Calculated properties

LDA predicts that NiAl (R-3m) (in the NiPt lattice) has a magnetization M of 0.0 μB/atom.

PBEsol predicts that BaSrIrO<sub>4</sub> (I4mm) (+1.2% isotropic strain within the (001) plane) has an ε<sub>zz</sub> (z normal to the (001) plane) of -0.663 %.

PBEsol gives HfSi<sub>3</sub>O<sub>8</sub> (P3) a directionally averaged hole effective mass (harmonic mean) of 1.536 m_e.

GFN1-xTB (tight binding) gives Ga<sub>3</sub>P<sub>2</sub>As (P3m1) (in the In<sub>3</sub>P<sub>2</sub>As lattice) an elastic tensor component C<sub>44</sub> of 24.64 GPa, a VRH Poisson's ratio of 0.144, an isotropic aggregate V<sub>P</sub> of 4.212 km s⁻¹, a transverse wave speed c<sub>T</sub> in a polycrystalline solid of 2.716 km s⁻¹ and an elastic Debye temperature θ<sub>D</sub> of 295.8 K.

r²SCAN gives Ru<sub>2</sub>NiGe<sub>2</sub>Si (P3m1) (at a pressure of 12 GPa) a D(E) averaged from about 0.2 eV below to about 0.2 eV above E<sub>F</sub> of 0.907 states/eV per atom.

PBE predicts that Zn<sub>2</sub>SSe (P-4m2) (-1.5% isotropic strain within the (110) plane) has a directionally averaged hole effective mass (harmonic mean) of 0.309 m_e, an E<sub>strain</sub> of 2.693 meV atom⁻¹ and a mean in-plane normal stress in the tension-positive convention of -1.274 GPa.

PBEsol gives Ga4PAs3 (Amm2) (on the lattice of In4PAs3) a G<sub>Hill</sub> of 30.62 GPa, a Hill-averaged Young's modulus of 61.08 GPa, a VRH Poisson's ratio of -0.003, an isotropic aggregate V<sub>P</sub> of 3.889 km s⁻¹, a transverse wave speed c<sub>T</sub> in a polycrystalline solid of 2.754 km s⁻¹ and an elastic Debye temperature θ<sub>D</sub> of 294.5 K.

SevenNet-l3i5 (machine-learned potential) gives Rb3K3Au2O2 (P-4m2) (+2.4% uniaxial strain along [110], other dimensions held) an E<sub>strain</sub> of 1.724 meV atom⁻¹ and an axial stress under uniaxial loading (tensile positive) of 0.693 GPa.

PBEsol predicts that MgCdSn<sub>2</sub>O<sub>6</sub> (R3) (uniaxially strained by +1% along [1-100]) has an a-axis length of 5.433 Å, a lattice parameter c of 14.39 Å, a density of 6.413 g cm⁻³, an average distance from each atom to its closest neighbor of 2.072 Å, a shortest Sn–X distance (X in the first shell) of 2.046 Å and a longest center-to-vertex distance in the Sn coordination polyhedron of 2.139 Å.

r²SCAN gives Sn<sub>3</sub>HfTi<sub>2</sub>O<sub>9</sub> (P4mm) a directionally averaged hole effective mass (harmonic mean) of 0.573 m_e.

HSE06@PBE gives calcite-type CdCO<sub>3</sub> a calculated electronic band gap of 4.6 eV.

Experimentally, TiO2 (P42/mnm) has a volume of 10.41 Å³/atom (diffraction). r²SCAN predicts that TiO<sub>2</sub> (Fd-3m) has an atomic volume of 24 A^3/atom.